SnSi2 (I-4m2, #119), biaxially strained by -1.5% in the (001) plane; PBEsol; strain perpendicular to the (001) plane: 1.302 %
Na6S5O (P31m), -1.5% biaxial strain in the (0001) plane, other dimensions held; CHGNet 0.3.0 (machine-learned potential) (remark: doubtful: it relaxed to a cell whose proportions differ from the given one's by over 8%); E(ε) − E(0): 1.344 meV/atom; mean in-plane stress σ∥ (positive = tensile): -0.650 GPa
Pt3Ni3Si2 (Pmmm); PET-OMat-S (machine-learned potential); B0: 221 GPa
SnMgO2 (P4mm); rev-vdW-DF2; ρ: 4.133 g/cm3; average nearest-neighbor distance ⟨dNN⟩: 2.102 Å; a-axis length: 3.930 Å; c-axis length: 13.66 Å; average Mg-site bond length (4 nearest neighbors): 1.983 Å
pyrite-type magnesium ditelluride (Pa-3, #205), biaxially strained by +1.5% in the (111) plane; LDA; mean atomic volume: 28.4 Å³/atom; vs measured: unstrained MgTe2 (Pa-3): volume = 28.89 Å³/atom (diffraction)
SnGeSSe3, 2D slab; PW91 (remark: doubtful); ionization energy: 6.07 eV
Zr4CN2 (I4/mmm, #139); PBEsol (remark: doubtful); formation energy from the elements: -1.43 eV atom⁻¹
AuGaAsCl (I212121); MACE-MPA-0 (machine-learned potential) (remark: without LO-TO splitting); top zone-centre optical mode: 250 cm-1
CoCuAl5 (Cm, #8); LDA; computed bandgap energy: 0.00 eV
Li2SmNd (Fm-3m, #225); r2SCAN; formation energy from the elements: 0.18 eV atom⁻¹
TaNbRu2 (P4/mmm, #123); PBEsol+SOC (remark: doubtful: it includes the strain energy of another functional's geometry); formation energy from the elements: -0.24 eV atom⁻¹
BaSrHf2O6 (P4/mmm, #123), ordered, space group P4/mmm, 67% unlike pairs; PET-OMAD-S+D3(BJ) (machine-learned potential); E_rel (reference: P4/mmm ordering, 33% unlike pairs): 1.776 meV/atom
HfTiCSi (R3m), +3% biaxial strain in the (0001) plane; SCAN; mean density of states in a window of roughly ±0.2 eV centred on EF: 0.430 states/eV per atom; average vF: 4.810 10⁵ m/s
silicon(IV) oxide (SiO2) (C2/c, #15); revPBE+D3(BJ) (remark: doubtful); hole effective mass mh* harmonically averaged over directions: 2.381 m_0
YInGa2O6 (P-3m1, #164), biaxially strained by +1.5% in the (0001) plane; PBEsol; electron effective mass m*: 0.29 m_0
V4S3Se3Te2 (Pm, #6); PBE+D3(BJ); magnetic moment per atom: 0.26 μB per atom
SnTiSe4, 2D slab, same cell size and shape as SnGeSe4; PBEsol; mean density of states in a window of roughly ±0.2 eV centred on EF: 0.281 states/eV per atom
WTaCuAl5 (P4/mmm, #123); PBE; ρ: 7.642 g/cm3; average nearest-neighbor distance ⟨dNN⟩: 2.688 Å; a-axis length: 3.801 Å; c-axis length: 8.471 Å; average Ta-site bond length (12 nearest neighbors): 2.773 Å
cubic double perovskite lead scandium tantalum oxide; PBE; computed min. direct gap: 2.568 eV
GaAl2BN4 (Pmm2, #25); rev-vdW-DF2; electron effective mass m*: 0.34 m_0
Co3Pd (C2/m, #12), (001) biaxial strain, ε∥ = +1.5%, ε⊥ = 0; optB88-vdW; computed bandgap energy: 0.00 eV
LaBiAl2O6 (R32, #155); r2SCAN; hole effective mass mh* harmonically averaged over directions: 1.819 m_0
PbGe (P63mc); LDA; mean atomic volume: 31.1 Å³/atom
HfSi5C6 (P3m1, #156); r2SCAN; mean atomic volume: 11.2 Å³/atom